According to DFT (r2SCAN), BiSnSe2Br in C2/m has an electronic contribution to the dielectric constant of 13.82.

At the hybrid DFT (HSE06) level, Sr3GeS4 in Cm shows a theoretical bandgap energy of 2.69 eV.

According to DD-r²SCANH with spin-orbit coupling, Sr<sub>3</sub>W<sub>2</sub>O<sub>9</sub> in C2/c, no. 15 has a DD-r²SCANH E<sub>g</sub>(min. direct) − E<sub>g</sub>(fundamental) of 0.01 eV.

At the DFT (r2SCAN) level, Ti4GeSiN2 in P-6m2 shows a r2SCAN resistivity of a square wire of width 8 nm at 300 K of 20.4 μΩ·cm.

At the hybrid DFT (HSE06) level, SrZnO<sub>2</sub> in P3<sub>1</sub>21, no. 152 shows a theoretical minimum direct band gap of 3.86 eV. When SrZnO2 (Pnma) is measured, the band gap is 3.95 eV (nanostructure, optical absorption edge).

At the r²SCAN+rVV10 level, SrC4O4 in P4/m shows a magnetization M of 0.00 μB per atom.

At the hybrid DFT (HSE06) level, BaSnF4 in P4/nmm shows a theoretical bandgap energy of 4.58 eV.

According to DFT (r2SCAN), Li<sub>2</sub>BaGeO<sub>4</sub> in P3<sub>1</sub>21, no. 152 has a r2SCAN high-frequency relative permittivity of 3.14.